Q: What does hybrid DFT (HSE06) give for CaB2C2 in I4/mcm?
A: The theoretical band gap is 1.01 eV.

Task: estimate the DD-r2SCANH with spin-orbit coupling result for MgBeSe2 in I-42d.
Answer: theoretical band gap 4.22 eV

Task: estimate the hybrid DFT (HSE06) result for Mg2HgZn2S5 in I-4m2.
Answer: theoretical band gap 2.72 eV

Task: estimate the hybrid DFT (HSE06) result for YCrB4 in Pbam.
Answer: theoretical band gap 0.00 eV
Experiment gives it a band gap of 0.2 eV (orthorhombic YCrB4 type, 300 K, X-ray absorption and emission spectroscopy).

Q: What does hybrid DFT (HSE06) give for KC3O5N4H in P-1?
A: The theoretical band gap is 3.81 eV.

Task: estimate the hybrid DFT (HSE06) result for Li4NCl in R-3m.
Answer: theoretical band gap 2.87 eV

Q: What does r2SCAN+rVV10 give for BaMnS2 in Pnma?
A: The theoretical band gap is 1.97 eV.

Task: estimate the r2SCAN+U result for MgNiO2 in P4/mmm.
Answer: theoretical band gap 3.58 eV

Q: What does DFT (r2SCAN) give for Ca2ZnSi in P21/m?
A: The theoretical band gap is 0.00 eV.

Task: estimate the an optimally tuned hybrid with spin-orbit coupling result for SrCaLaBiO6 in Pc.
Answer: theoretical band gap 4.59 eV

Q: What does hybrid DFT (HSE06) give for MgTa2N4 in Cmcm?
A: The theoretical band gap is 1.33 eV.

Task: estimate the HSEsol result for polar Dion–Jacobson phase CsNdNb2O7 (remark: 4f levels left out).
Answer: theoretical band gap 4.07 eV
Experiment gives CsNdNb2O7 (phase not stated) a band gap of 3.64 eV (powder).

Q: What does hybrid DFT (HSE06) give for Pb3CdSe4 in R-3m?
A: The theoretical band gap is 0.89 eV.

Task: estimate the hybrid DFT (HSE06) result for wolframite-type gallium orthotantalate.
Answer: theoretical band gap 5.17 eV
Measurements on it find a band gap of 4.61 eV (powder, diffuse reflectance).

Q: What does DFT (r2SCAN) give for YAu in Cmcm?
A: The theoretical band gap is 0.00 eV.

Q: What does hybrid DFT (HSE06) give for Sr5Mn5O13 in P4/m?
A: The theoretical band gap is 1.99 eV.

Q: What does r2SCAN+U give for Sr3FeSi2O8 in Pmc21?
A: The theoretical band gap is 2.98 eV.

Task: estimate the hybrid DFT (HSE06) result for CaGe2O3 in Pnma.
Answer: theoretical band gap 1.91 eV

Task: estimate the DD-RSH-CAM with spin-orbit coupling result for AgMg2GaTe4 in I-42m.
Answer: theoretical band gap 2.38 eV

Q: What does hybrid DFT (HSE06) give for Y2ScN3 in P-3m1?
A: The theoretical band gap is 0.99 eV.

Task: estimate the r2SCANh result for CuScS2 in P3m1.
Answer: theoretical band gap 1.77 eV
As measured, it has a band gap of 1.8 eV (optical absorption).

Task: estimate the hybrid DFT (HSE06) result for Fe2Sc2Te5 in Cmc21.
Answer: theoretical band gap 0.00 eV

Q: What does hybrid DFT (HSE06) give for La4O4S3 in Amm2?
A: The theoretical band gap is 3.40 eV.

Q: What does r2SCAN+rVV10 give for Ga4S in I4/m?
A: The theoretical band gap is 0.00 eV.

Q: What does hybrid DFT (HSE06) give for wurtz-kesterite Li2ZnSnSe4?
A: The theoretical band gap is 2.60 eV.
Measurements on Li2ZnSnSe4 (Pc) find a band gap of 2.0 eV (monoclinic).

Task: estimate the DFT (r2SCAN) result for Mg3RhSn in Cmcm.
Answer: theoretical band gap 0.00 eV

Q: What does TASK give for Mg2Al2Se5 in P-3m1?
A: The theoretical band gap is 2.91 eV.

Task: estimate the hybrid DFT (HSE06) result for HfSe2S in P21/m.
Answer: theoretical band gap 1.30 eV

Task: estimate the hybrid DFT (HSE06) result for perovskite calcium hafnium sulfide.
Answer: theoretical band gap 2.34 eV

Task: estimate the DFT (r2SCAN) result for TiV3Zn2C2 in P3m1.
Answer: theoretical band gap 0.00 eV

Q: What does DFT (r2SCAN) give for Sr3Si9B36C in R3m?
A: The theoretical band gap is 1.96 eV.

Q: What does r2SCAN+rVV10 give for B2 YRh?
A: The theoretical band gap is 0.00 eV.